First-principles data

1. monoclinic Ga2LuN12Sc8Y (C2/m): r²SCAN computed minimum direct band gap 0.705 eV
2. HfPtSSe3, sheet, +3% biaxial strain in its plane: HSE06@PBE computed minimum direct band gap 1.803 eV
3. Sn3S5Se (P3m1), at 1.5 GPa: HSE06@PBE computed minimum direct band gap 1.935 eV
4. AsGeSe, atomically thin sheet, biaxial in-plane strain ε = +1%: GGA-PBEsol computed minimum direct band gap 1.849 eV
5. trigonal SSe3W2 (P3m1): LDA computed minimum direct band gap 1.315 eV
6. GeSiC2 (P3m1): HSE06@PBE computed minimum direct band gap 4.838 eV
7. SrMg2N2 (P-3m1), -1.2% biaxial strain in the (0001) plane: r²SCAN computed minimum direct band gap 2.329 eV
8. trigonal GaN2Sc (P-3m1): GW (G0W0 from PBEsol) computed minimum direct band gap 1.950 eV
9. spinel N4Si3, biaxial ε∥ = +1.6%, (110) plane: HSE06@PBE computed minimum direct band gap 4.429 eV [lab value: unstrained N4Si3 (cubic spinel, Fd-3m): band gap 4.8 eV (powder, soft X-ray absorption and emission spectroscopy)]
10. cubic AsCs3 (Fm-3m): GW (G0W0 from PBEsol) computed minimum direct band gap 1.639 eV
11. rutile F2Mn (P4_2/mnm): GGA-PBE computed minimum direct band gap 2.420 eV [lab value: band gap 9.0 eV (rutile)]
12. Sn3SeO6 (P-1), +1.6% biaxial strain in the (001) plane: HSE06@PBE computed minimum direct band gap 2.847 eV
13. hexagonal AlInO3 (P6_3/mmc): HSE06 computed minimum direct band gap 4.351 eV
14. monoclinic AlO4Ta (C2/m): GW (G0W0 from PBE) computed minimum direct band gap 6.542 eV
15. GaBiO4 (P3121), -3% biaxial strain in the (0001) plane: PW91 computed minimum direct band gap 1.006 eV
16. monoclinic CsH2O4P (P2_1): PBE+D3(BJ) computed minimum direct band gap 5.551 eV